First-principles data

| crystal | space group | functional | remark | result | expt. |
|---|---|---|---|---|---|
| NiYbSb half-Heusler | - | r2SCAN | - | mass density 9.32 g/cm³; energy above the convex hull of competing phases 52 meV per atom; cohesive energy 3.84 eV/atom; Fermi-level density of states 2.22 per eV per atom | - |
| double perovskite AgCs₂AsBr₆ | - | r2SCAN+rVV10, averaged at 300 K | - | mean hole effective mass m_h* 0.37 m_e | - |
| Rb₄HCl₂ | R-3m | r2SCAN+rVV10 | - | formation energy -1.34 eV/atom | - |
| MoPaAlO₇ | R3m | r2SCAN | - | mass density 3.46 g/cm³; cohesive energy 6.47 eV/atom | - |
| Ni₂Ta₂H₃ | P-4m2 | r2SCAN | - | atomic volume 9.2 Å³ per atom | - |
| BiPdDy | F-43m | r2SCAN | 4f levels left out | calculated lowest direct bandgap 0.06 eV | - |
| AgPd₂Li₃ | P-3m1 | r2SCAN | - | atomic volume 14.5 Å³ per atom | - |
| CaMgP2O7 | C2 | r2SCAN | - | ε_∞ 2.68; frequency of the softest optical mode at the Brillouin-zone center 113 1/cm; highest phonon frequency at Γ with the non-analytical term correction 1240 1/cm | - |
| CaTl3O | P4/mmm | r2SCAN+rVV10 | - | mass density 9.66 g/cm³; energy above the convex hull of competing phases 83 meV per atom; cohesive energy 3.65 eV/atom; Fermi-level density of states 0.31 per eV per atom | - |
| CuSrSi | P6₃/mmc | r2SCAN | - | mass density 4.39 g/cm³; energy above the convex hull of competing phases 19 meV per atom; Fermi-level density of states 0.63 per eV per atom | - |
| strontium peroxide | Pnma | r2SCAN+rVV10 | - | formation energy -2.14 eV/atom | SrO2 (I4/mmm): formation enthalpy = -153.6 kcal/mol (298 K) |
| gamma0-lithium magnesium orthosilicate | - | r2SCAN | - | atomic volume 10.4 Å³ per atom | volume = 10.51 Å³/atom (diffraction) |